Computed values

Sr₂Hf₂ZrO₈ (space group C2/m, no. 12) by MACE-MPA-0 (machine-learned potential) -> formation energy -3.5 eV/atom
ZnZrO3 (space group R3c) by r²SCAN -> static dielectric constant 31
TiV2C2 (space group R-3m) by GGA-PBEsol -> resistivity times mean free path, ρλ (in the basal plane) 20.88 10⁻¹⁶ Ω m², resistivity times mean free path, ρλ (along c) 21.85 10⁻¹⁶ Ω m², Poisson's ratio (Hill average) 0.253, longitudinal speed of sound in a polycrystal 8.757 km/s, transverse speed of sound in a polycrystal 5.034 km/s, elastic Debye temperature 763.8 K
NbRhCu (space group I4mm, no. 107) by revTPSS (remark: doubtful: it includes the strain energy of another functional's geometry) -> formation energy -0.2 eV/atom
Na₂BaPtO₄ (space group I4̄m2, no. 119) by GGA-PBEsol -> lowest optical phonon at the zone centre (negative if imaginary) 45.01 cm⁻¹
PtNiAl2 (space group Fm-3m) by HSE -> density of states within about 0.2 eV of the Fermi level 0.287 states/eV per atom, mean Fermi velocity 10.63 10⁵ m/s
NaCuInGaTe4 (space group I-4) by r²SCAN+rVV10+SOC -> hole mass (harmonic mean over directions) 0.190 m_e
TiV₂Cr (space group P4/mmm, no. 123) by WC -> volume 13 Å³/atom
InAlN₂ (space group P3m1, no. 156) by PBEsol on HSE06 bands with spin–orbit coupling -> hole mobility at 300 K (in the basal plane) 47.29 cm²/(V s), hole mobility at 300 K (along c) 16.65 cm²/(V s), hole mobility at 300 K (in the strained plane, on average) 31.97 cm²/(V s), hole mobility at 300 K (normal to the strained plane) 47.29 cm²/(V s)
Pb₂HgSSe₂ (space group Imm2, no. 44) by GGA-PBEsol -> calculated band gap 0.0 eV
Ga₅Al₃N₇As (space group P3m1, no. 156) by LDA -> calculated band gap 0.0 eV
barium metaantimonate (space group P3̄1m, no. 162) by r²SCAN -> volume 16 Å³/atom; vs observed: volume = 15.59 Å³/atom (294 K, diffraction)
Ruddlesden-Popper Sr2TiO4 (space group I4/mmm), +0.5% biaxial strain in the (110) plane by rigid-ion Morse (force field) -> lowest optical phonon at the zone centre (negative if imaginary) 105.4 cm⁻¹
Cd2ZnS3 (space group Cmc21) by DD-RSH-CAM -> calculated smallest direct gap 3.146 eV
Zr2Fe2Al (space group Immm), +1.5% uniaxial strain along [100] by GGA-PBEsol -> volume 16 Å³/atom
Ag₂ScGaSSe₃ (space group P1, no. 1) by r²SCAN -> lowest optical phonon at the zone centre (negative if imaginary) 23.48 cm⁻¹, mean electronic relative permittivity 6.715, long-wavelength refractive index (mean over directions) 2.591
Sb3As (space group R-3m) by SevenNet-l3i5 (machine-learned potential) -> lowest optical phonon at the zone centre (negative if imaginary) 47.51 cm⁻¹
NbRu₂ (space group P6₃/mmc, no. 194), fixed MoRu₂ cell by r²SCAN-L -> density of states within about 0.2 eV of the Fermi level 0.995 states/eV per atom
Zr2PdCu (space group P4/mmm) by r²SCAN -> density of states within about 0.2 eV of the Fermi level 1.041 states/eV per atom, mean Fermi velocity 3.294 10⁵ m/s
B₅N₃PAs (space group Imm2, no. 44), under biaxial strain of +4.5% in the (100) plane by B3PW91 -> calculated smallest direct gap 1.509 eV
Mn₃HgS₃Te (space group Pmm2, no. 25), fixed Mg₃HgS₃Te cell by r²SCAN (remark: without LO-TO splitting) -> highest zone-center phonon frequency 277 cm-1
BeHg₂Se₂Te (space group Imm2, no. 44) by MGGAC -> hole mass (harmonic mean over directions) 0.254 m_e
PbSi4C (space group Imm2), -2.4% uniaxial strain along [010] by mBEEF -> density of states within about 0.2 eV of the Fermi level 0.235 states/eV per atom, energy relative to the unstrained cell 5.317 meV/atom, uniaxial stress, positive in tension -3.787 GPa
Ti₂VC₂ (space group R3̄m, no. 166) by r²SCAN+D3(BJ) -> density of states within about 0.2 eV of the Fermi level 0.733 states/eV per atom
Cd₃PbTe₄ (space group Pmm2, no. 25), fixed Cd₃HgTe₄ cell by DD-RSH-CAM -> calculated band gap 1.8 eV
Y₂RhGe (space group Amm2, no. 38) by GGA-PBEsol -> lowest optical phonon at the zone centre (negative if imaginary) 83.03 cm⁻¹
MgGeN2 (space group R-3m), +1% uniaxial strain along [11-20] by GGA-PBEsol -> volume 10 Å³/atom
Cu₆AsN (space group Fm3̄m, no. 225) by HSE (remark: doubtful: the cell and its end members may not have kept one structure) -> energy of mixing from Cu3N and Cu3As in the Pm-3m structure 19.10 meV/atom
CsKGeCl₆ (space group F4̄3m, no. 216) by vdW-DF -> formation energy -1.8 eV/atom
NiO2F2 (space group P-1), -1.2% uniaxial strain along [010] by vdW-DF -> energy relative to the unstrained cell 0.354 meV/atom, uniaxial stress, positive in tension -0.800 GPa
Sc2S3 (space group R-3c), -0.8% biaxial strain in the (11-20) plane by r²SCAN -> volume 21 Å³/atom
Ti₃O (space group R3̄c, no. 167) by LDA -> density of states within about 0.4 eV of the Fermi level 0.776 states/eV per atom